TaNbCN [P3m1, no. 156], -2.4% [0001] uniaxial strain by PET-OMat-S (machine-learned potential) -> mean atomic volume 11.2 Å^3/atom
Hf2ZrTiO8 [I-42m, no. 121] by GGA-PBE -> a-axis length 5.045 Å, c 10.51 Å, D_calc 7.745 g/cm³, mean NN distance 1.983 Å, shortest Ti–neighbor distance in the first coordination shell 1.863 Å, longest Ti–X distance (X = first-shell neighbor) 1.863 Å
PtCu3 [Pm-3m] by DFT-LDA -> mean density of states in a window of roughly ±0.2 eV centred on E_F 0.425 states/eV per atom
NiO (nickel oxide) [P4/nmm, no. 129] by rev-vdW-DF2 -> D_calc 5.987 g/cm³, mean NN distance 1.902 Å, a-axis length 3.719 Å, c 2.995 Å, ⟨d_NN⟩ (Ni site, 4-fold coordination) 1.902 Å; vs lab value: NiO (Fm-3m): density = 6.67 g/cm³ (slightly nickel-deficient)
NaAg2Br2I [P3m1, no. 156], +3% (11-20) biaxial strain, out-of-plane dimension fixed by GGA-PBEsol -> elastic strain energy 8.803 meV per atom, mean biaxial stress (tension positive) 1.727 GPa
Na4Au3 [Cmmm, no. 65] by MACE-MPA-0 (machine-learned potential) -> bulk modulus B_0 23 GPa
ZrSe2, sheet by DFT-LDA -> ionization energy 5.72 eV
Ca2NbPbO6 [P4/mmm, no. 123] by GGA-PBEsol -> mean density of states in a window of roughly ±0.2 eV centred on E_F 0.090 states/eV per atom
HfTiO4 [Pmn21], -3% uniaxial strain along [010] by RPBE -> calculated energy band gap 3.72 eV; vs lab value: HfTiO4 (orthorhombic, Pbcn): optical gap = 3.42 eV (film, as deposited, indirect allowed transition, XPS Hf:Ti 0.48:0.52, optical absorption)
WMoC2 [P63/mmc, no. 194], under biaxial strain of +1.5% in the (0001) plane by GGA-PBEsol -> a-axis length 2.940 Å, c 11.27 Å, D_calc 11.96 g/cm³, mean NN distance 2.199 Å, shortest W–neighbor distance in the first coordination shell 2.218 Å, longest W–X distance (X = first-shell neighbor) 2.218 Å; vs lab value: unstrained WMoC2 (hexagonal P6_3/mmc, P63/mmc): a = 2.907, c = 11.372 Å (ceramic, X-ray diffraction)
cubic indium arsenide [F-43m, no. 216], applied [001]–[110] shear of +5.4% by PBE+D3 -> elastic strain energy 8.761 meV per atom, τ 1.807 GPa
AuScO2 [P63/mmc, no. 194], under biaxial strain of +3% in the (0001) plane by GGA-PBEsol (remark: doubtful) -> mean NN distance 2.053 Å, shortest O–neighbor distance in the first coordination shell 2.026 Å
SrCu2O3 [Cmmm, no. 65], pressure: 1.5 GPa by GGA-PBEsol -> wavenumber of the lowest-lying optical phonon at the Brillouin zone centre (negative if imaginary) 111.3 1/cm
In2TeS [Ima2] by MACE-MPA-0 (machine-learned potential) (remark: doubtful: it relaxed to a cell whose proportions differ from the given one's by over 8%) -> mean atomic volume 32.2 Å^3/atom
CSi2O6 [C222, no. 21] by GGA-PBEsol -> average electron effective mass 0.61 m_0
simple cubic bismuth by GGA-PBEsol -> mean atomic volume 33.5 Å^3/atom; vs lab value: Bi (R-3m): volume = 35.39 Å³/atom (diffraction)
B1 chromium nitride by PET-OMat-S (machine-learned potential) (remark: not the ground state) -> bulk modulus B_0 200 GPa; vs lab value: bulk modulus = 257 GPa (powder, 300 K, synchrotron X-ray diffraction in a large-volume press)
VSnSe4 [P-3m1, no. 164], AFM, alternating (10-10) planes by PBE+D3(BJ) -> mean atomic volume 22.3 Å^3/atom
PdPtNi2O4 [C2/m, no. 12], under biaxial strain of +2.4% in the (100) plane by GGA-PBEsol -> calculated energy band gap 0.00 eV
NiSi [Pmmn], -2.25% uniaxial strain along [100] by DFT-LDA -> calculated energy band gap 0.00 eV; vs lab value: unstrained NiSi (Pnma): band gap = 0 eV (metallic, no gap)
PbZrO3 (lead zirconate) [P4mm, no. 99] by MACE-MPA-0 (machine-learned potential) -> mean atomic volume 15.2 Å^3/atom; vs lab value: PbZrO3 (Pbam): volume = 14.25 Å³/atom (300 K, diffraction)
Bi2CuSn [C2/m, no. 12], pressure: 0.5 GPa by GGA-PBEsol (remark: doubtful) -> a-axis length 5.600 Å
HfNbO4 [P-4m2, no. 115], pressure: 6 GPa by GGA-PBE -> mean density of states in a window of roughly ±0.2 eV centred on E_F 0.664 states/eV per atom
rock-salt HfN [Fm-3m] by GGA-PBE (remark: without LO-TO splitting) -> highest-frequency Γ mode without LO–TO splitting 486 1/cm